{"compound": "NiCo2Fe", "space_group": "P4/mmm, No. 123", "method": "MACE-MPA-0 (machine-learned potential)", "bulk modulus [GPa]": 175}
{"compound": "Rb2KFeF6", "space_group": "Fm-3m", "method": "WC", "hole mass (harmonic mean over directions) [m_e]": 3.405, "largest spin moment on one atom [μB]": 4.128}
{"compound": "ScInCu2O4", "space_group": "P2/m, No. 10", "method": "PBEsol", "remark": "without LO-TO splitting", "highest zone-center phonon [cm⁻¹]": 671}
{"compound": "ordered MgS0.25Se0.75", "space_group": "Pm, No. 6", "method": "PBEsol", "calculated band gap [eV]": 2.67}
{"compound": "TiSi3C4", "space_group": "P3m1, No. 156", "system": "under an applied pressure of 1.5 GPa", "method": "PBEsol", "calculated band gap [eV]": 0.79}
{"compound": "K2CdF2I2", "space_group": "P4/mmm", "method": "SevenNet-l3i5+D3(BJ) (machine-learned potential)", "volume [Å³ per atom]": 30.2}
{"compound": "BeIBr", "space_group": "Ima2, No. 46", "system": "(001)-plane biaxial strain: -3.6%, cell clamped out of plane", "method": "r²SCAN+D3(BJ)", "energy relative to the unstrained cell [meV/atom]": 8.350, "mean in-plane stress, positive in tension [GPa]": -1.303}
{"compound": "T2-Al2MgC2", "space_group": "P-3m1, No. 164", "system": "ε_biax = -2.4% in the (11-20) plane", "method": "PBEsol", "remark": "doubtful", "hole mass (harmonic mean over directions) [m_e]": 0.623}
{"compound": "vacancy-ordered double perovskite cesium hexaiodoplatinate(IV)", "system": "ε_biax = +0.8% in the (111) plane", "method": "PBEsol", "energy relative to the unstrained cell [meV/atom]": 0.344, "mean in-plane stress, positive in tension [GPa]": 0.180}
{"compound": "InHF2", "space_group": "P4/mmm, No. 123", "system": "ε_biax = -2.4% in the (001) plane", "method": "PBEsol", "electron effective mass [electron masses]": 0.29}
{"compound": "2H-tungsten(IV) selenide", "space_group": "P6_3/mmc, No. 194", "system": "uniaxial strain ε = -1.6% along [1-100]", "method": "PBE+D3(BJ)", "remark": "without LO-TO splitting", "highest zone-center phonon [cm⁻¹]": 309, "measured": "unstrained WSe2 (P63/mmc): highest zone-centre phonon = 310 cm⁻¹ (resonant Raman scattering)"}
{"compound": "ordered Hg0.5Zn0.5Se0.5Te0.5", "space_group": "R3m, No. 160", "system": "ε_biax = +2.4% in the (0001) plane", "method": "PBEsol+D3(BJ)", "volume [Å³ per atom]": 28.2}
{"compound": "wurtzite gallium monoarsenide", "space_group": "P6_3mc, No. 186", "system": "under an applied pressure of 2 GPa", "method": "PBE", "lattice constant a [Å]": 4.026, "lattice constant c [Å]": 6.633, "density [g/cm³]": 5.160, "mean distance to the nearest neighbour [Å]": 2.470, "shortest distance from Ga to its first shell of neighbours [Å]": 2.470, "longest distance from Ga to its first shell of neighbours [Å]": 2.481, "measured": "GaAs (F-43m) at ambient pressure: density = 5.32 g/cm³ (semi-insulating); GaAs (P63mc) at ambient pressure: a = 3.989, c = 6.564 Å (powder)"}
{"compound": "CoPt3GeSi3", "space_group": "Pm, No. 6", "system": "ε_biax = -1.5% in the (001) plane", "method": "rev-vdW-DF2", "density of states within about 0.2 eV of the Fermi level [states/eV per atom]": 0.292}
{"compound": "GeSi2", "space_group": "Cm, No. 8", "system": "uniaxially strained by +2% along [100], zero transverse strain", "method": "HSE06@PBE", "remark": "doubtful: the step to a band edge, which was taken from another method's bands, may not hold here", "calculated band gap [eV]": 0.92}
{"compound": "BiHgSe2S", "system": "isolated sheet", "method": "PW91", "hole mass (harmonic mean over directions) [m_e]": 1.907}